DFT results

Formula & Symmetry & System & Theory & Remark & Result & measured \\
\hline
monoclinic ZnInGeAs$_{3}$ & Cm, No. 8 & - & v2-sregTM & - & DOS within ~0.2 eV of E$_{F}$ 0.018 states/eV per atom & - \\
orthorhombic PdCo$_{2}$B & Cmcm, No. 63 & - & r2SCAN & - & DOS within ~0.2 eV of E$_{F}$ 0.608 states/eV per atom; DOS spin polarization near E$_{F}$ -45.74 %; maximum atom-resolved spin moment 1.573 μ_B & - \\
tetragonal Hf$_{2}$VPb & P4/mmm, No. 123 & - & PBEsol & - & DOS within ~0.2 eV of E$_{F}$ 0.832 states/eV per atom; Fermi-surface average of v$_{F}$ 3.118 10⁵ m/s & - \\
tetragonal V$_{2}$ReAl & P4$_{2}$/mmc, No. 131 & - & PBEsol & - & DOS within ~0.2 eV of E$_{F}$ 0.559 states/eV per atom & - \\
tetragonal Ni$_{3}$Pt$_{4}$Cu & P4/mmm, No. 123 & +3% uniaxial strain along [001] & HSE06 & - & DOS within ~0.2 eV of E$_{F}$ 0.349 states/eV per atom; DOS spin polarization near E$_{F}$ -29.85 %; maximum atom-resolved spin moment 1.320 μ_B & - \\
tetragonal CdZr$_{2}$Mo & P4/mmm, No. 123 & - & LAK & - & DOS within ~0.2 eV of E$_{F}$ 0.821 states/eV per atom & - \\
trigonal Ir$_{3}$RhCo$_{6}$ & P3m1, No. 156 & - & r2SCAN & - & DOS within ~0.2 eV of E$_{F}$ 0.903 states/eV per atom; DOS spin polarization near E$_{F}$ -19.17 %; maximum atom-resolved spin moment 2.044 μ_B & - \\
cubic strontium cobalt tungstate & Fm$\bar{3}$m, no. 225 & - & PBEsol & - & DOS within ~0.2 eV of E$_{F}$ 0.424 states/eV per atom; DOS spin polarization near E$_{F}$ -97.30 %; maximum atom-resolved spin moment 2.580 μ_B & Sr2CoWO6 (P21/c): ordered moment 2.35 μB (powder, for Co, 4 K, neutron diffraction) \\
orthorhombic Sc$_{4}$Sb$_{3}$Se & Cmmm, No. 65 & -0.5% biaxial strain in the (001) plane & r2SCAN & - & DOS within ~0.2 eV of E$_{F}$ 0.294 states/eV per atom; strain energy E$_{s}$ 0.613 meV per atom; average in-plane stress (tensile positive) -0.730 GPa & - \\
tetragonal Mn$_{8}$Cr & I4/mmm, No. 139 & on the lattice of V8Cr & PBEsol & doubtful & DOS within ~0.2 eV of E$_{F}$ 1.645 states/eV per atom; DOS spin polarization near E$_{F}$ -9.61 %; maximum atom-resolved spin moment 2.580 μ_B & - \\
luzonite Cu$_{3}$AsS$_{4}$ & - & +2.4% biaxial strain in the (100) plane & r2SCAN & - & DOS within ~0.2 eV of E$_{F}$ 0.080 states/eV per atom; strain energy E$_{s}$ 5.801 meV per atom; average in-plane stress (tensile positive) 2.222 GPa & - \\
hexagonal germanium (Ge) & P6$_{3}$/mmc, No. 194 & - & PBEsol & - & DOS within ~0.2 eV of E$_{F}$ 0.449 states/eV per atom; Fermi-surface average of v$_{F}$ 12.54 10⁵ m/s & - \\